First-principles data

compound & space group & functional & result & observed \\
\hline
Sr2Pb3O8 & P63mc & Boltzmann equation in the hybrid HSE06 & share of the lattice thermal conductivity that is tunnelling between modes at 300 K by the Boltzmann equation in HSE06 13.04 %; ratio of the lattice thermal conductivity in HSE06 at 300 K in the best direction to that in the worst 1.37; lattice thermal conductivity in HSE06 at 300 K in the worst direction 2.33 W/(m K); mean width of the phonons, as a share of their frequency, in HSE06 at 300 K 3.0 %; mean lattice thermal conductivity at 300 K by the Boltzmann equation in HSE06 2.91 W/(m K) & - \\
monoclinic CaY2Te4 (calcium yttrium telluride) & #10 & Boltzmann equation in the hybrid HSE06 & share of the lattice thermal conductivity that is tunnelling between modes at 300 K by the Boltzmann equation in HSE06 3.11 %; ratio of the best direction's lattice thermal conductivity to the worst's at 300 K by the Boltzmann equation in HSE06 2.15; lattice thermal conductivity in its worst direction at 300 K by the Boltzmann equation in HSE06 1.83 W/(m K); mean width of the phonons, as a share of their frequency, at 300 K by the Boltzmann equation in HSE06 1.38 %; mean lattice thermal conductivity in HSE06 at 300 K 3.05 W/(m K) & - \\
orthorhombic ScGaN2 (scandium gallium nitride) & #26 & Boltzmann equation in the hybrid HSE06 & share of the lattice thermal conductivity that is tunnelling between modes at 300 K by the Boltzmann equation in HSE06 0.00 %; ratio of the best direction's lattice thermal conductivity to the worst's at 300 K by the Boltzmann equation in HSE06 1.36; lattice thermal conductivity in its worst direction at 300 K by the Boltzmann equation in HSE06 37.00 W/(m K); mean width of the phonons, as a share of their frequency, at 300 K by the Boltzmann equation in HSE06 0.70 %; mean lattice thermal conductivity in HSE06 at 300 K 45.8 W/(m K) & - \\
tetragonal ZnBeSe2 (zinc beryllium selenide) & #122 & Boltzmann equation in the hybrid HSE06 & share of the lattice thermal conductivity that is tunnelling between modes at 300 K by the Boltzmann equation in HSE06 0.93 %; ratio of the best direction's lattice thermal conductivity to the worst's at 300 K by the Boltzmann equation in HSE06 1.01; lattice thermal conductivity in its worst direction at 300 K by the Boltzmann equation in HSE06 17.92 W/(m K); mean width of the phonons, as a share of their frequency, at 300 K by the Boltzmann equation in HSE06 0.53 %; mean lattice thermal conductivity in HSE06 at 300 K 18.0 W/(m K) & - \\
double perovskite LuBa2SbO6 & - & Boltzmann equation in the hybrid HSE06 & share of the lattice thermal conductivity that is tunnelling between modes at 300 K by the Boltzmann equation in HSE06 5.81 %; ratio of the best direction's lattice thermal conductivity to the worst's at 300 K by the Boltzmann equation in HSE06 1.00; lattice thermal conductivity in its worst direction at 300 K by the Boltzmann equation in HSE06 4.82 W/(m K); mean width of the phonons, as a share of their frequency, at 300 K by the Boltzmann equation in HSE06 2.05 %; mean lattice thermal conductivity in HSE06 at 300 K 4.82 W/(m K) & - \\
NdAlO3 & R-3c & Boltzmann equation in the hybrid HSE06 & share of the lattice thermal conductivity that is tunnelling between modes at 300 K by the Boltzmann equation in HSE06 9.14 %; ratio of the best direction's lattice thermal conductivity to the worst's at 300 K by the Boltzmann equation in HSE06 1.53; lattice thermal conductivity in its worst direction at 300 K by the Boltzmann equation in HSE06 5.64 W/(m K); mean width of the phonons, as a share of their frequency, at 300 K by the Boltzmann equation in HSE06 2.54 %; mean lattice thermal conductivity in HSE06 at 300 K 6.63 W/(m K) & thermal conductivity 7.5 W/(m K) (295 K) \\
orthorhombic Tb2TeS2 & #71 & Boltzmann equation in the hybrid HSE06 & share of the lattice thermal conductivity that is tunnelling between modes at 300 K by the Boltzmann equation in HSE06 2.28 %; ratio of the lattice thermal conductivity in HSE06 at 300 K in the best direction to that in the worst 2.03; lattice thermal conductivity in HSE06 at 300 K in the worst direction 2.19 W/(m K); mean width of the phonons, as a share of their frequency, in HSE06 at 300 K 5.0 %; mean lattice thermal conductivity at 300 K by the Boltzmann equation in HSE06 3.60 W/(m K) & - \\
SrZn2O3 & Immm & Boltzmann equation in the hybrid HSE06 & share of the lattice thermal conductivity that is tunnelling between modes at 300 K by the Boltzmann equation in HSE06 11.81 %; ratio of the lattice thermal conductivity in HSE06 at 300 K in the best direction to that in the worst 1.18; lattice thermal conductivity in HSE06 at 300 K in the worst direction 3.64 W/(m K); mean width of the phonons, as a share of their frequency, in HSE06 at 300 K 5.6 %; mean lattice thermal conductivity at 300 K by the Boltzmann equation in HSE06 4.00 W/(m K) & - \\
Cd4ZnS5 & R3m & Boltzmann equation in the hybrid HSE06 & share of the lattice thermal conductivity that is tunnelling between modes at 300 K by the Boltzmann equation in HSE06 1.32 %; ratio of the best direction's lattice thermal conductivity to the worst's at 300 K by the Boltzmann equation in HSE06 1.07; lattice thermal conductivity in its worst direction at 300 K by the Boltzmann equation in HSE06 9.32 W/(m K); mean width of the phonons, as a share of their frequency, in HSE06 at 300 K 1.4 %; mean lattice thermal conductivity at 300 K by the Boltzmann equation in HSE06 9.74 W/(m K) & - \\
rhombohedral AlBiO3 & - & Boltzmann equation in the hybrid HSE06 & share of the lattice thermal conductivity that is tunnelling between modes at 300 K by the Boltzmann equation in HSE06 13.00 %; ratio of the best direction's lattice thermal conductivity to the worst's at 300 K by the Boltzmann equation in HSE06 1.03; lattice thermal conductivity in its worst direction at 300 K by the Boltzmann equation in HSE06 4.31 W/(m K); mean width of the phonons, as a share of their frequency, at 300 K by the Boltzmann equation in HSE06 4.00 %; mean lattice thermal conductivity in HSE06 at 300 K 4.36 W/(m K) & - \\
Sr2Mn2O5 & Pbam & Boltzmann equation in the hybrid HSE06 & share of the lattice thermal conductivity that is tunnelling between modes at 300 K by the Boltzmann equation in HSE06 9.04 %; mean width of the phonons, as a share of their frequency, at 300 K by the Boltzmann equation in HSE06 2.17 % & - \\
tetragonal strontium gallium tantalate (Sr2GaTaO6) & #87 & Boltzmann equation in the hybrid HSE06 & share of the lattice thermal conductivity that is tunnelling between modes at 300 K by the Boltzmann equation in HSE06 13.94 %; ratio of the best direction's lattice thermal conductivity to the worst's at 300 K by the Boltzmann equation in HSE06 1.24; lattice thermal conductivity in its worst direction at 300 K by the Boltzmann equation in HSE06 3.75 W/(m K); mean width of the phonons, as a share of their frequency, at 300 K by the Boltzmann equation in HSE06 3.36 %; mean lattice thermal conductivity in HSE06 at 300 K 4.05 W/(m K) & - \\
wurtzite GaAs & P63mc & Boltzmann equation in the hybrid HSE06 & share of the lattice thermal conductivity that is tunnelling between modes at 300 K by the Boltzmann equation in HSE06 0.09 %; ratio of the best direction's lattice thermal conductivity to the worst's at 300 K by the Boltzmann equation in HSE06 1.02; lattice thermal conductivity in HSE06 at 300 K in the worst direction 37.6 W/(m K); mean width of the phonons, as a share of their frequency, at 300 K by the Boltzmann equation in HSE06 0.49 %; mean lattice thermal conductivity at 300 K by the Boltzmann equation in HSE06 38.23 W/(m K) & GaAs (F-43m): thermal conductivity 46 W/(m K) (typical value) \\
trigonal SrMg2N2 (strontium magnesium nitride) & #164 & Boltzmann equation in the hybrid HSE06 & share of the lattice thermal conductivity that is tunnelling between modes at 300 K by the Boltzmann equation in HSE06 1.82 %; ratio of the lattice thermal conductivity in HSE06 at 300 K in the best direction to that in the worst 1.51; lattice thermal conductivity in HSE06 at 300 K in the worst direction 8.01 W/(m K); mean width of the phonons, as a share of their frequency, in HSE06 at 300 K 1.7 %; mean lattice thermal conductivity at 300 K by the Boltzmann equation in HSE06 10.75 W/(m K) & - \\
orthorhombic Hf2AgN (hafnium silver nitride) & #63 & Boltzmann equation in the hybrid HSE06 & share of the lattice thermal conductivity that is tunnelling between modes at 300 K by the Boltzmann equation in HSE06 0.97 %; mean width of the phonons, as a share of their frequency, at 300 K by the Boltzmann equation in HSE06 0.88 % & - \\
tetragonal BaCu2S2 (barium copper sulfide) & #141 & Boltzmann equation in the hybrid HSE06 & share of the lattice thermal conductivity that is tunnelling between modes at 300 K by the Boltzmann equation in HSE06 9.61 %; ratio of the best direction's lattice thermal conductivity to the worst's at 300 K by the Boltzmann equation in HSE06 1.47; lattice thermal conductivity in HSE06 at 300 K in the worst direction 1.44 W/(m K); mean width of the phonons, as a share of their frequency, at 300 K by the Boltzmann equation in HSE06 2.81 %; mean lattice thermal conductivity at 300 K by the Boltzmann equation in HSE06 1.89 W/(m K) & BaCu2S2 (I4/mmm): thermal conductivity 0.6 W/(m K) (polycrystal, 295 K, total thermal conductivity) \\
kagome-staircase nickel orthovanadate & - & Boltzmann equation in the hybrid HSE06 & share of the lattice thermal conductivity that is tunnelling between modes at 300 K by the Boltzmann equation in HSE06 4.53 %; mean width of the phonons, as a share of their frequency, at 300 K by the Boltzmann equation in HSE06 1.66 % & - \\
triclinic nickel metavanadate (NiV2O6) & #2 & Boltzmann equation in the hybrid HSE06 & share of the lattice thermal conductivity that is tunnelling between modes at 300 K by the Boltzmann equation in HSE06 12.77 %; mean width of the phonons, as a share of their frequency, in HSE06 at 300 K 2.0 % & - \\
chalcopyrite BeSiAs2 & - & Boltzmann equation in the hybrid HSE06 & share of the lattice thermal conductivity that is tunnelling between modes at 300 K by the Boltzmann equation in HSE06 0.37 %; ratio of the lattice thermal conductivity in HSE06 at 300 K in the best direction to that in the worst 1.02; lattice thermal conductivity in HSE06 at 300 K in the worst direction 137.28 W/(m K); mean width of the phonons, as a share of their frequency, in HSE06 at 300 K 0.2 %; mean lattice thermal conductivity at 300 K by the Boltzmann equation in HSE06 138.33 W/(m K) & - \\
alpha-lanthanum metaborate & - & Boltzmann equation in the hybrid HSE06 & share of the lattice thermal conductivity that is tunnelling between modes at 300 K by the Boltzmann equation in HSE06 8.67 %; ratio of the best direction's lattice thermal conductivity to the worst's at 300 K by the Boltzmann equation in HSE06 3.35; lattice thermal conductivity in its worst direction at 300 K by the Boltzmann equation in HSE06 2.77 W/(m K); mean width of the phonons, as a share of their frequency, at 300 K by the Boltzmann equation in HSE06 1.76 %; mean lattice thermal conductivity in HSE06 at 300 K 5 W/(m K) & - \\
MgGeAs2 & I-42d & Boltzmann equation in the hybrid HSE06 & share of the lattice thermal conductivity that is tunnelling between modes at 300 K by the Boltzmann equation in HSE06 1.02 %; ratio of the best direction's lattice thermal conductivity to the worst's at 300 K by the Boltzmann equation in HSE06 1.14; lattice thermal conductivity in its worst direction at 300 K by the Boltzmann equation in HSE06 15.05 W/(m K); mean width of the phonons, as a share of their frequency, at 300 K by the Boltzmann equation in HSE06 0.61 %; mean lattice thermal conductivity in HSE06 at 300 K 15.8 W/(m K) & - \\
orthorhombic Sc2TiO5 (scandium titanium oxide) & #36 & Boltzmann equation in the hybrid HSE06 & share of the lattice thermal conductivity that is tunnelling between modes at 300 K by the Boltzmann equation in HSE06 6.97 %; ratio of the best direction's lattice thermal conductivity to the worst's at 300 K by the Boltzmann equation in HSE06 1.24; lattice thermal conductivity in its worst direction at 300 K by the Boltzmann equation in HSE06 7.99 W/(m K); mean width of the phonons, as a share of their frequency, in HSE06 at 300 K 2.2 %; mean lattice thermal conductivity in HSE06 at 300 K 9.17 W/(m K) & - \\
Sr3Ga3N5 & P-1 & Boltzmann equation in the hybrid HSE06 & share of the lattice thermal conductivity that is tunnelling between modes at 300 K by the Boltzmann equation in HSE06 10.00 %; ratio of the best direction's lattice thermal conductivity to the worst's at 300 K by the Boltzmann equation in HSE06 1.35; lattice thermal conductivity in HSE06 at 300 K in the worst direction 3.13 W/(m K); mean width of the phonons, as a share of their frequency, at 300 K by the Boltzmann equation in HSE06 2.03 %; mean lattice thermal conductivity at 300 K by the Boltzmann equation in HSE06 3.53 W/(m K) & - \\
rhombohedral TlPrTe2 (thallium praseodymium telluride) & #166 & Boltzmann equation in the hybrid HSE06 & share of the lattice thermal conductivity that is tunnelling between modes at 300 K by the Boltzmann equation in HSE06 8.57 %; ratio of the best direction's lattice thermal conductivity to the worst's at 300 K by the Boltzmann equation in HSE06 1.44; lattice thermal conductivity in its worst direction at 300 K by the Boltzmann equation in HSE06 0.64 W/(m K); mean width of the phonons, as a share of their frequency, at 300 K by the Boltzmann equation in HSE06 4.38 %; mean lattice thermal conductivity in HSE06 at 300 K 0.832 W/(m K) & - \\
Cu2In2Se3S & C2 & Boltzmann equation in the hybrid HSE06 & share of the lattice thermal conductivity that is tunnelling between modes at 300 K by the Boltzmann equation in HSE06 1.87 %; ratio of the lattice thermal conductivity in HSE06 at 300 K in the best direction to that in the worst 1.12; lattice thermal conductivity in HSE06 at 300 K in the worst direction 5.26 W/(m K); mean width of the phonons, as a share of their frequency, in HSE06 at 300 K 3.1 %; mean lattice thermal conductivity at 300 K by the Boltzmann equation in HSE06 5.52 W/(m K) & - \\
orthorhombic Mg5ZnN4 (magnesium zinc nitride) & #59 & Boltzmann equation in the hybrid HSE06 & share of the lattice thermal conductivity that is tunnelling between modes at 300 K by the Boltzmann equation in HSE06 9.26 %; ratio of the best direction's lattice thermal conductivity to the worst's at 300 K by the Boltzmann equation in HSE06 1.51; lattice thermal conductivity in its worst direction at 300 K by the Boltzmann equation in HSE06 5.28 W/(m K); mean width of the phonons, as a share of their frequency, at 300 K by the Boltzmann equation in HSE06 2.43 %; mean lattice thermal conductivity in HSE06 at 300 K 6.92 W/(m K) & - \\
sarcopside-type nickel(II) phosphate & - & Boltzmann equation in the hybrid HSE06 & share of the lattice thermal conductivity that is tunnelling between modes at 300 K by the Boltzmann equation in HSE06 5.00 %; mean width of the phonons, as a share of their frequency, in HSE06 at 300 K 1.7 % & - \\
orthorhombic ZnCd2Se2S & #36 & Boltzmann equation in the hybrid HSE06 & share of the lattice thermal conductivity that is tunnelling between modes at 300 K by the Boltzmann equation in HSE06 1.54 %; ratio of the best direction's lattice thermal conductivity to the worst's at 300 K by the Boltzmann equation in HSE06 1.09; lattice thermal conductivity in its worst direction at 300 K by the Boltzmann equation in HSE06 5.89 W/(m K); mean width of the phonons, as a share of their frequency, at 300 K by the Boltzmann equation in HSE06 1.87 %; mean lattice thermal conductivity in HSE06 at 300 K 6.21 W/(m K) & - \\
rhombohedral SrGeB2O6 & #148 & Boltzmann equation in the hybrid HSE06 & share of the lattice thermal conductivity that is tunnelling between modes at 300 K by the Boltzmann equation in HSE06 2.48 %; ratio of the best direction's lattice thermal conductivity to the worst's at 300 K by the Boltzmann equation in HSE06 1.73; lattice thermal conductivity in its worst direction at 300 K by the Boltzmann equation in HSE06 6.43 W/(m K); mean width of the phonons, as a share of their frequency, at 300 K by the Boltzmann equation in HSE06 1.30 %; mean lattice thermal conductivity in HSE06 at 300 K 9.54 W/(m K) & - \\
orthorhombic Tb3GaTe2 (terbium gallium telluride) & #71 & Boltzmann equation in the hybrid HSE06 & share of the lattice thermal conductivity that is tunnelling between modes at 300 K by the Boltzmann equation in HSE06 1.61 %; mean width of the phonons, as a share of their frequency, at 300 K by the Boltzmann equation in HSE06 0.72 % & - \\
murdochite-type MnNi6O8 & - & Boltzmann equation in the hybrid HSE06 & share of the lattice thermal conductivity that is tunnelling between modes at 300 K by the Boltzmann equation in HSE06 3.40 %; mean width of the phonons, as a share of their frequency, at 300 K by the Boltzmann equation in HSE06 1.79 % & - \\
V(PO4)F & C2/c & Boltzmann equation in the hybrid HSE06 & share of the lattice thermal conductivity that is tunnelling between modes at 300 K by the Boltzmann equation in HSE06 5.15 %; mean width of the phonons, as a share of their frequency, at 300 K by the Boltzmann equation in HSE06 1.53 % & - \\